First-principles data

PBE predicts that HgBiO2 in P4mm (at p = 4 GPa) has a dilatation ΔV/V of -12.71 %. PBE+D3(BJ) predicts that NbS2 (niobium disulfide) in P-3m1 has a DOS within ~0.2 eV of EF of 0.538 states/eV per atom and a Fermi velocity averaged over the Fermi surface of 4.865 10⁵ m/s. PBEsol gives Al (aluminum) in Fm-3m an elastic tensor component C44 of 44.25 GPa, a νH of 0.307, a longitudinal wave velocity of the polycrystalline aggregate of 7.199 km/s, a vt (polycrystal) of 3.797 km/s and a Debye temperature from elastic wave velocities of 500.7 K. When it is measured, the C44 is 28.5 GPa (fcc), the Poisson's ratio is 0.33 (fcc), the longitudinal speed of sound is 6300 m/s (typical value), the transverse speed of sound is 3.04 km/s (298 K) and the Debye temperature is 428 K (compiled low-temperature limit). HSE06 gives K6MnO4 in P6_3mc (magnetic moments reversed on every other (0001) plane) a computed band gap Eg of 1.54 eV.